Computed values

Formula	Symmetry	Case	Theory	Remark	Result	measured
ordered CdS$_{0.5}$Se$_{0.5}$	No. 156	-	GW (G0W0@LDA)	-	calculated smallest direct gap 1.194 eV	-
PbBi$_2$Y	No. 123	-	GGA-PBEsol	-	calculated band gap 0.00 eV	-
NbW$_2$RuO$_8$	No. 65	-	GGA-PBEsol	-	calculated band gap 0.00 eV	-
HfAl$_2$CaO$_6$	No. 155	-	GGA-PBE	-	hole mass (harmonic mean over directions) 0.924 m_e	-
Hg$_3$Cd$_3$SSe$_5$	No. 156	-	MACE-MPA-0+D3(BJ) (machine-learned potential)	-	shear modulus (Hill average) 10.57 GPa; Young's modulus (Hill average) 29.43 GPa; elastic constant C11 58.85 GPa; elastic constant C12 41.21 GPa; elastic constant C13 33.65 GPa; elastic constant C33 76.54 GPa	-
RuZrPb$_2$O$_6$	No. 123	-	MACE-MPA-0 (machine-learned potential)	-	volume 14.0 Å³/atom	-
Ni$_2$FeO$_3$	No. 164	+1.6% biaxial strain in the (10-10) plane, other dimensions held	r²SCAN+rVV10	not the ground state	net magnetic moment 1.33 μB/atom	-
ordered Sn$_{0.5}$Si$_{0.5}$O$_2$	No. 22	-3% biaxial strain in the (001) plane	HSE06@PBE	-	calculated band gap 4.10 eV	-
TaNaS$_3$	No. 160	at 2 GPa	PBE0@PBE	-	calculated band gap 1.81 eV	-
Ag$_3$Ca$_3$SbPAs	No. 174	-	GGA-PBEsol	-	volume 21.2 Å³/atom	-
In$_2$Ca	No. 194	-1.2% biaxial strain in the (0001) plane	MACE-MPA-0 (machine-learned potential)	-	energy relative to the unstrained cell 2.237 meV/atom; mean in-plane stress, positive in tension -1.136 GPa	-
SnGeSi6	P-42m	at 6 GPa	GGA-PBE	-	calculated band gap 0.00 eV	-
Ni$_3$PdSi$_4$	No. 6	-3% biaxial strain in the (001) plane	PET-OMat-S (machine-learned potential)	-	energy relative to the unstrained cell 17.87 meV/atom; mean in-plane stress, positive in tension -7.360 GPa	-
ReTi$_3$S$_5$Se$_3$	No. 156	-	r²SCAN+D3(BJ)-ATM	-	formation energy -1.07 eV/atom	-
Co$_3$Fe$_4$	No. 146	at 10 GPa	r²SCAN	-	density of states within about 0.2 eV of the Fermi level 0.746 states/eV per atom; spin polarisation near the Fermi level -66.12 %; largest spin moment on one atom 2.598 μB	-
Mg2Zn2S3Se	Amm2	-2% biaxial strain in the (100) plane	PET-OMat-S+D3(BJ) (machine-learned potential)	-	volume 21.2 Å³/atom	-
rock-salt TiN	-	-2% biaxial strain in the (110) plane	GFN1-xTB (tight binding)	-	energy relative to the unstrained cell 8.805 meV/atom; mean in-plane stress, positive in tension -8.049 GPa	-
PbSe	No. 63	+2.4% uniaxial strain along [100]	rev-vdW-DF2	-	lowest optical phonon at the zone centre (negative if imaginary) 26.63 cm⁻¹	-
Sb$_2$Se$_3$	No. 62	-	HSE06@PBE	doubtful: the k-points may have missed a band edge, or a crossing of bands	calculated band gap 1.24 eV	band gap = 1.2 eV (orthorhombic)
HfSi$_3$O$_8$	No. 10	-	GW (G0W0@PBE)	-	calculated band gap 3.88 eV	-
CuNi$_3$	No. 139	+3% uniaxial strain along [110], other dimensions held	MEAM (force field)	-	energy relative to the unstrained cell 8.677 meV/atom; uniaxial stress, positive in tension 7.885 GPa	-
Li$_4$Tl$_3$NaS$_4$	No. 215	-	GGA-PBE	-	formation energy -0.67 eV/atom	-
Ni$_3$SO$_6$	No. 146	on the lattice of Ni3SeO6	GGA-PBEsol	-	mean distance to the nearest neighbour 1.805 Å; mean distance from the S site to its 6 nearest neighbours 1.744 Å	-
CrLu$_2$CaO$_6$	No. 148	-	revPBE	-	net magnetic moment 0.20 μB/atom	-
HfCrAgS$_4$	No. 10	-	GGA-PBEsol	-	lattice constant a 6.006 Å; lattice constant b 3.538 Å; lattice constant c 6.354 Å; density 5.741 g/cm³; mean distance to the nearest neighbour 2.456 Å; β of the conventional cell 91.15 °	-
wurtzite BAs	-	-	GGA-PBE	-	calculated smallest direct gap 2.163 eV	BAs (zinc blende, F-43m): smallest direct gap = 4.12 eV (300 K, spectroscopic ellipsometry)
HfWCSi	R3m	+1.6% biaxial strain in the (0001) plane, other dimensions held	WC	-	density of states within about 0.2 eV of the Fermi level 0.267 states/eV per atom; mean Fermi velocity 3.502 10⁵ m/s	-
MoNbN$_2$	No. 164	-	GGA-PBE	-	density of states within about 0.2 eV of the Fermi level 0.406 states/eV per atom; mean Fermi velocity 5.923 10⁵ m/s	-
Ga$_3$PAs$_2$	No. 8	+2.4% uniaxial strain along [001]	SevenNet-l3i5 (machine-learned potential)	-	volume 22.9 Å³/atom	-
BiCuH$_4$	No. 65	-	r²SCAN+D3(BJ)-ATM	-	volume 11.1 Å³/atom	-
Al$_3$Cu$_2$Co	No. 42	-	GGA-PBEsol	-	volume 13.3 Å³/atom	-
GaB4N5	R3m	-	SevenNet-0 (machine-learned potential)	-	formation energy -0.83 eV/atom	-